Simulation summary

formula & space group & system & measured & theory & result \\
\hline
LiBGeO$_4$ & I$\bar{4}$, tetragonal & +2.4% biaxial strain in the (001) plane & unstrained LiBGeO4 (I-4): volume 9.99 Å³/atom (diffraction) & SevenNet-0 (machine-learned potential) & volume 11 Å³ per atom \\
TaNb$_5$N$_6$ & P$\bar{6}$m2, hexagonal & +2.4% biaxial strain in the (0001) plane, other dimensions held & - & PW91 & density of states within about 0.4 eV of the Fermi level 0.241 states/eV per atom \\